Computed values

| Formula | Space group | Case | measured | Theory | Remark | Result |
|---|---|---|---|---|---|---|
| Sc5 Si2 Te2 | Cmce | ISPIN = 1 | - | DFT-r2SCAN | - | modulus of rigidity 48.7 GPa; elastic modulus 120 GPa |
| Al1 O3 Rb3 | C2/m | - | - | DFT-r2SCAN | - | volume 19 Å³ per atom |
| 2H delafossite copper aluminum dioxide | - | - | volume = 9.99 Å³/atom (diffraction) | r2SCAN+U | - | volume 10 Å³ per atom |
| As1 Ga1 S1 Zn1 | R3m | - | - | a photovoltaic cell's simulation (drift-diffusion, with HSE06's gap and AMSET on r2SCAN's bands) | - | power conversion efficiency under 450 nm laser illumination 47.5 %; FF (laser, λ = 450 nm) 88 %; short-circuit current per unit incident power under 450 nm laser illumination 361 mA/W; open-circuit photovoltage under laser excitation at 450 nm 1.50 V |
| Al2 C1 S1 | R-3m | - | - | r2SCAN+rVV10 | - | volume 15 Å³ per atom |
| B2 Fe1 Mn2 | Cmmm | - | - | DFT-r2SCAN | - | largest local moment 2.57 μB; saturation magnetization 1.72 T; magnitude of the spin polarization at the Fermi level 5 %; ferromagnetic stabilization energy relative to the lowest competing magnetic order 31 meV per magnetic atom |
| O3 P4 S6 | P2_1/m | (22-1) face | - | r2SCAN+D4 | - | specific surface energy 0.1 J/m² |
| Ag2 Cl3 Li1 | Cmc2_1 | - | - | DFT-r2SCAN | - | bulk modulus 24 GPa |
| As1 Sb1 Se3 | P2_1/c | - | - | r2SCAN+rVV10 | - | calculated band gap E_g 1.3 eV |
| Ni1 O1 Zr3 | Cmcm | - | - | DFT-r2SCAN | - | heat of formation -1.4 eV/atom |
| scandium orthoaluminate perovskite | Pnma | - | - | G₀W₀@r2SCAN | - | minimum over k of E_c(k) − E_v(k) in r2SCAN-based G0W0 7.85 eV; offset of the smallest direct gap above the band gap in G0W0 starting from r2SCAN 0.15 eV |
| K2NaYF6 | Fm-3m | - | - | diffusion Monte Carlo on cohesion (with LDA's fixed nodes) | - | E_coh (DMC) 4.86 eV/atom |
| Au1 La1 Sb2 | P4/nmm | - | - | rev-vdW-DF2 | - | heat of formation -0.8 eV/atom |
| ordered Hf0.5Zr0.5O2 | P-1 | (1-11) face | - | r2SCAN+rVV10 | - | VBM depth below vacuum 6.9 eV |
| cubic double perovskite barium yttrium niobate | - | - | - | AFQMC on cohesion (with the RPA's size correction) | - | cohesive energy from auxiliary-field quantum Monte Carlo 6.615 eV/atom; relative correlation contribution to the cohesive energy 36 % |
| trigonal lithium metaniobate | - | - | - | AFQMC on cohesion (with the RPA's size correction) | - | cohesive energy from auxiliary-field quantum Monte Carlo 6.181 eV/atom; relative correlation contribution to the cohesive energy 40 % |
| Pr2Fe3CoGe4 | P-4m2 | - | - | DFT-r2SCAN | - | heat of formation -0.4 eV/atom |
| Cr1 Cs4 Se4 | P4_2/nmc | - | - | DFT-HSE06 | - | calculated minimum vertical gap between the valence and conduction bands 2.03 eV |
| Mg1 O5 Zr2 | Cmcm | - | - | DFT-r2SCAN | - | modulus of rigidity 63 GPa; elastic modulus 166 GPa |
| C4 Si1 Ti6 | Cmcm | - | - | DFT-r2SCAN | - | magnetic moment 0.0 μ_B/atom |
| In1 Ti2 V1 | Fm-3m | - | - | DFT-r2SCAN | - | modulus of rigidity 45 GPa; elastic modulus 118 GPa |
| WSi2O6 | C2/c | - | - | r2SCAN+U | the magnetic order is undecided | largest local moment 0.91 μB; saturation magnetization 0.21 T; ferromagnetic stabilization energy relative to the lowest competing magnetic order 0.0 meV per magnetic atom |
| ZrMnFe | Amm2 | - | - | DFT-r2SCAN | - | calculated band gap E_g 0.0 eV |
| Ba3Sb2O | Pbam | - | - | DFT-r2SCAN | - | heat of formation -1.8 eV/atom |